When Tb2Ge2O7 [P41212] is calculated with HSE06 (remark: 4f levels left out), the computed direct gap E_g^dir is 5.78 eV and the computed E_gap with SO coupling is 5.76 eV.
We ran r2SCAN on Sc2AsP(001) surface [P4/nmm] and found that its E_vac − E_F is 4.44 eV.
When Na3Al2V3O12 [Ia-3d] is calculated with r2SCAN+U, the formation energy is -2.65 eV/atom.
When Ba6Si2O [P21/c] is calculated with HSE06, the computed direct gap E_g^dir is 0.33 eV.
When a P-on-S substitution (PS) in Ca15GeSe6S10 [Im-3m] is calculated with the study of a defect (r2SCAN+rVV10, against HSE06's band edges, with one trapped carrier's self-interaction removed), the defect formation energy at mid-gap under the most favorable growth conditions is 2.15 eV.
When Ga2MoO6 [Pbcn] is calculated with r2SCAN+rVV10, the net magnetic moment μ is 0.00 μ_B/atom.
When Ca2LaYGa2O8 [Pmc21] is calculated with r2SCAN, the bulk elastic modulus is 121 GPa.
When Al2GeSb2SiO12 [Cmm2] is calculated with r2SCAN+rVV10, the electron effective mass for density of states calculations is 0.36 m_0, the hole density-of-states effective mass is 1.46 m_0, the smallest vertical gap to the next band up among states near the conduction band edge is 1.49 eV, the smallest principal value of the conduction-band effective mass tensor is 0.35 m_0, the maximum directional electron effective mass is 0.39 m_0 and the magnitude of the exchange splitting of the conduction band edge is 0.00 eV.
We ran r2SCAN on MnNi2(110) surface [C2/m] and found that its E_vac − E_F is 4.29 eV.
When Pd3As(011) surface [Pnma] is calculated with r2SCAN (remark: on (011), with the saddle 0.06 eV below the gas), the r2SCAN activation energy for H2 dissociation from the gas phase is 0 eV.
When CdIn2Se4 (cadmium indium selenide) [P4122] is calculated with r2SCAN+rVV10, the net magnetic moment μ is 0.00 μ_B/atom.
We ran r2SCAN+rVV10 on KSnCl3 (potassium tin trichloride) [P212121] and found that its formation energy is -1.67 eV/atom.
When Tl3BiO3 [P-1] is calculated with r2SCAN+rVV10, the formation energy is -0.86 eV/atom.
When rock salt scandium monophosphide is calculated with HSE06, the computed bandgap is 0.00 eV. Measurements on it find a band gap of 1.1 eV (p to d gap).
We ran r2SCAN on ScWC2 [I41/amd] and found that its volume is 11.0 Å³ per atom.
When Zn6Ga10Ge9N26 [P3] is calculated with r2SCAN, the bulk elastic modulus is 181 GPa.
We ran HSEsol on Zn3BeS4 [I-42m] and found that its volume is 17.9 Å³ per atom.
We ran r2SCAN on ScCuGe(21-31) surface [P-62m] and found that its surface energy per unit area is 1.60 J m-2.
When YNiGe(101) surface [Pnma] is calculated with r2SCAN, the r2SCAN-calculated energy of nondissociative adsorption of CH4 is -0.23 eV.
When FeNi3 [Pmmn] is calculated with r2SCAN, the volume is 10.8 Å³ per atom. In the lab, FeNi3 (Pm-3m) shows a volume of 11.14 Å³/atom (diffraction).
When the (10-17) surface of Li2ZrTeO6 [R3] is calculated with r2SCAN, the surface energy per unit area is 1.54 J m-2.
When BaLaPd4GeSi3 [P4/nmm] is calculated with PBEsol, the net magnetic moment μ is 0.00 μ_B/atom.
When CsFe6Co14As6 [P-3m1] is calculated with r2SCAN, the bulk elastic modulus is 119 GPa.
When Hf3AlN [Cmcm] is calculated with r2SCAN, the bulk elastic modulus is 163 GPa. In the lab, Hf3AlN (phase not stated) shows a bulk modulus of 149 GPa (ceramic).